Simulation summary

compound  space group  case  theory  result  measured
Al2SeS  Pmn21  at 2 GPa  HSE06@PBE  calculated VBM–CBM gap 2.52 eV  -
orthorhombic GeS  -  -  rev-vdW-DF2  energy relative to the rock-salt phase -42.16 meV/atom  -
Zn5S3Se2  R3m  at 2 GPa  PBEsol+D3(BJ)  conduction-band effective mass 0.16 m_e  -
WMoO6  -  sheet, +1.5% biaxial strain in its plane  DFT (LDA)  strain energy 6.142 meV/atom; average in-plane stress σ2D (+ tensile, − compressive) 3.548 N/m  -
Si2GeO6  C222  (001) plane strained biaxially by +3%  DFT-PBE  lattice parameter a 5.322 Å; b lattice parameter 9.376 Å; length of lattice vector c 5.481 Å; calculated density 2.730 g/cm3; mean nearest-neighbour distance 1.646 Å; d_min(Si–first shell) 1.631 Å  -
ilmenite-type ZnSnO3  R-3  -  HSE06@PBE  calculated lowest direct band-gap energy E_dir 3.345 eV  band gap 3.7 eV (powder, optical absorption)
NiCu  Cmmm  -  vdW-DF-C09  Fermi-surface average of vF 3.251 10⁵ m/s  -
RuNiGaAl  P4mm  (001) plane strained biaxially by -2%  PET-OMAD-S (machine-learned potential)  strain energy 10.04 meV/atom; mean in-plane normal stress in the tension-positive convention -6.421 GPa  -